We ran v2-sregTM on Pt2PdMn3 [P3m1] (spins ferromagnetic) and found that its net magnetic moment is 1.67 μB/atom.
We ran r²SCAN+rVV10 on intermetallic NbMnNi$_2$ [I4/mmm] (on the lattice of MoMnNi2) and found that its net magnetic moment is 0.66 μB/atom.
When indium nickel gallium fluoride (InNiGaF$_6$) [P312] is calculated with r²SCAN+rVV10, the net magnetic moment is 0.22 μB/atom.
We ran vdW-DF2 on CuSbF$_6$ [R-3] and found that its net magnetic moment is 0.01 μB/atom.
When FeMnRb$_2$C$_6$N$_6$ [Fm-3m] (+0.5% uniaxial strain along [111]) is calculated with r²SCAN-L, the net magnetic moment is 0.06 μB/atom.
We ran v2-sregTM on intermetallic Fe$_2$PtNi$_9$ [P4/mmm] and found that its net magnetic moment is 1.00 μB/atom.
We ran r2SCAN on IrNi5 [P-62m] and found that its net magnetic moment is 0.77 μB/atom.
We ran PBEsol on YFe2C6 [P6/mmm] (on the lattice of YFe2O6) and found that its net magnetic moment is 0.42 μB/atom.
We ran HSE06 on intermetallic CoPt$_3$ [Cmmm] and found that its net magnetic moment is 0.81 μB/atom. As measured, Co0.25Pt0.75 (Pm-3m) has a saturation moment per atom of 0.61 μB.
We ran WC on intermetallic Sc$_2$CrPd$_9$ [P4/mmm] and found that its net magnetic moment is 0.20 μB/atom.
When Co2Cu2Ni [P-1] (P-1 order with 50% unlike pairs) is calculated with r2SCAN, the net magnetic moment is 0.86 μB/atom.
When Pu [P6$_3$/m] is calculated with PBEsol (remark: doubtful), the net magnetic moment is 2.12 μB/atom.
We ran r2SCAN on intermetallic Co$_2$Ni$_3$Pt$_5$Cu$_6$ [P1] (P1 order with 47% unlike pairs) and found that its net magnetic moment is 0.43 μB/atom.
We ran AM05 on lithium osmium iodide (LiOsI$_6$) [R-3m] (at 1 GPa) (remark: doubtful: the cells may be in different spin or electronic states, so their differences needn't come from the stated change) and found that its net magnetic moment is 0.28 μB/atom.
We ran PBEsol+SOC on barium cobalt zinc nitride (Ba$_2$CoZnN$_2$) [Pmmm] and found that its net magnetic moment is 0.00 μB/atom.
We ran r²SCAN+rVV10 on cesium nickel rhodium chloride (CsNiRhCl$_6$) [P-31m] and found that its net magnetic moment is 0.22 μB/atom.
When intermetallic Pt$_3$Fe$_2$Ni$_2$ [Imm2] (at 15 GPa) is calculated with HISS, the net magnetic moment is 1.29 μB/atom.
When intermetallic Rh$_2$Co$_3$ [I4/mmm] is calculated with PBEsol, the net magnetic moment is 1.01 μB/atom.
We ran r2SCAN on intermetallic Ti$_4$CoCu [P4/mmm] (on the lattice of Ti4CoAg) and found that its net magnetic moment is 0.13 μB/atom.
We ran r²SCAN+D3(BJ) on TiV3In2Si2 [P3m1] and found that its net magnetic moment is 0.20 μB/atom.
We ran PBEsol+SOC on CrRh4 [I4/m] (remark: doubtful: the run may have ended in a false, metastable or unconverged electronic or spin state) and found that its net magnetic moment is 0.00 μB/atom.
When UPd2Pb2 [I4/mmm] is calculated with LDA, the net magnetic moment is 0.00 μB/atom.
We ran r2SCAN on intermetallic Ta$_2$VFe$_3$ [R-3m] (+1.5% biaxial strain in the (0001) plane) (remark: doubtful) and found that its net magnetic moment is 0.94 μB/atom.
When lead copper tungsten oxide (Pb$_2$CuWO$_6$) [C2/m] is calculated with MS2, the net magnetic moment is 0.10 μB/atom.